Computed values

crystal, symmetry, case, expt., functional, remark, result
Al2Ni2Si2TaTi, Pmm2, -, -, MACE-MPA-0 (machine-learned potential), -, formation energy per atom -0.4 eV atom⁻¹
Mg2S3SeZn2, R3m, "Ga_Zn defect (next to 4 S), 1 of 8 replaced", -, GGA-PBEsol, -, energy of substitution 1.3 eV
MoReS3Te, Pm, "two-dimensional (2D) nanosheet, 3L", -, HSE06+D3(BJ), "doubtful: the cells may differ in a second way, such as a distortion that only some of them made, so their differences needn't come from the stated change", average DOS within approximately ±0.2 eV of the Fermi level 0.456 states/eV per atom
ClF2NaSn(010) surface, P21/m, film 9.9 angstroms in thickness, -, vdW-DF3-opt2, -, theoretical energy band gap 3.8 eV
K2LiSb, Cmcm, -, -, AM05, doubtful: it includes the strain energy of another functional's geometry, formation energy per atom -0.4 eV atom⁻¹
Ba2Au5As3, P-4m2, -, -, r²SCAN, -, lattice parameter a 5.005 Å; cell length c 9.626 Å
Ni4P2Yb, P42/mnm, "neutral Ni_P defect, 28-atom supercell, elemental reference states", -, GGA-PBEsol, -, defect formation enthalpy ΔH_f 2.9 eV
GaGeMn2(100) surface, I4mm, film 4.1 angstroms in thickness, -, GGA-PBEsol, doubtful, surface energy γ 2.1 J/m²
WSnS2Se2, -, "Te substituting for Se (2-fold site) in a sheet, 12.5% Te", -, GGA-PBEsol, doubtful, vacuum work function 5.5 eV
S4Sn2Te2Ti, Cm, -, -, rVV10, -, bulk modulus 33 GPa
Ge2Sn, Pmm2, "Bi_Sn defect (site 2 of 4), 1 of 8 replaced", -, GGA-PBEsol, -, average DOS within approximately ±0.4 eV of the Fermi level 0.210 states/eV per atom
cassiterite (O2Sn), -, "Lu_Sn defect, 1 of 8 replaced", -, SOGGA11, doubtful, total magnetization of the cell 0.337 μB; max. atomic spin moment m_s 0.036 μB
La2LuO6Y, P21/c, -, -, r2SCAN+D3(BJ)-ATM, -, theoretical largest spacing between adjacent energy levels near the Fermi level 4.795 eV; theoretical energy gap between occupied and unoccupied states 4.795 eV
ordered Ta0.625Nb0.375W, Cmm2, -, -, GGA-PBEsol, -, formation energy per atom -0.1 eV atom⁻¹
AuBiTe(001) surface, P213, film 6.9 angstroms in thickness, -, HSE, doubtful: it includes the strain energy of another functional's geometry, surface energy γ 0.2 J/m²
O10Sr4Ti3, I4/mmm, "Zr_Sr defect (9-fold site), dopant: Zr, 25%", "O10Sr4Ti3 (I4/mmm): band gap 3.39 eV (film, 49.3 nm, in the basal plane, ellipsometry and reflectivity)", vdW-DF3-opt1, -, theoretical largest spacing between adjacent energy levels near the Fermi level 2.233 eV; theoretical energy gap between occupied and unoccupied states 0.000 eV
CaPd3Sb4Sr2, C222, "In_Pd defect (8-fold site), 1 of 9 replaced", -, r2SCAN+rVV10, -, average DOS within approximately ±0.4 eV of the Fermi level 0.354 states/eV per atom
Se4TeV, C2/m, "two-dimensional (2D) nanosheet, 1-layer-thick film", -, HSEsol, -, max. atomic spin moment m_s 1.734 μB
Sr3V2O8, R-3m, -, "a = 5.621, c = 20.1 Å (powder X-ray diffraction)", r²SCAN, -, lattice parameter a 5.618 Å; cell length c 20.17 Å; volumetric mass density 4.453 g/cm^3; mean distance to the closest neighbouring atom 1.889 Å; average bond length from V to its 4 closest atoms 1.712 Å
Ba2Nb5O9, P4/mmm, "Fe substituting for Nb (4-fold site), 1 in 10", -, r²SCAN, -, average DOS within approximately ±0.4 eV of the Fermi level 0.194 states/eV per atom; spin polarisation of the electronic states near the Fermi level 8.82 %; total magnetization of the cell 2.752 μB; max. atomic spin moment m_s 2.968 μB
Zr2VMo2Ir, Cmcm, -, -, PET-OMAD-S (machine-learned potential), -, bulk modulus 183 GPa
MgO8Sn3Zn, Cm, "neutral Zn_Sn defect (site 2 of 2), 26-atom supercell, elemental reference states", -, MACE-MPA-0 (machine-learned potential), -, defect formation enthalpy ΔH_f 3.7 eV
Ti2ZnZr3(110) surface, P4/mmm, film 6.4 angstroms in thickness, -, GGA-PBEsol, -, surface energy γ 1.7 J/m²
Al2BGaInSb5, Cm, -, -, r²SCAN, -, mixing energy relative to InGaAl3Sb5 and InGaB3Sb5 in the Cm structure 37.30 meV per atom
MnRhTe, F-43m, "(110) surface, 4.3 Å film", -, HSE, doubtful, vacuum work function 4.3 eV
AgAlSe2(11-20) surface, P3m1, film 7.4 angstroms in thickness, "bulk AgAlSe2 (I-42d): band gap 2.7 eV (powder, diffuse reflectance)", HSE, -, theoretical minimum vertical band gap 3.087 eV
BaSr, P63/mmc, "neutral N interstitial, 36-atom cell, Ba-rich", -, LDA, doubtful: it includes the strain energy of another functional's geometry, defect formation enthalpy ΔH_f -2.6 eV
2H-MoSe2, P63/mmc, "Ni_Mo defect, 1 of 8 replaced", -, rVV10, -, energy of substitution 3.1 eV
PdNiGe, P4/nmm, "Mg substituting for Ni, 1 in 8", -, GGA-PBEsol, -, energy of substitution 1.6 eV
SbTi5, Cmmm, -, -, PET-MAD-S 1.6 (machine-learned potential), -, V/N 18 Å^3/atom
C3Hf5N3Ti, P3m1, "B_C defect (site 1 of 3), 1 of 9 replaced", -, r²SCAN, -, average DOS within approximately ±0.4 eV of the Fermi level 0.221 states/eV per atom
InO2Sc3, Pmmn, "neutral Sc_i defect, 24-atom supercell, elemental reference states", -, r2SCAN+rVV10, -, defect formation enthalpy ΔH_f 3.8 eV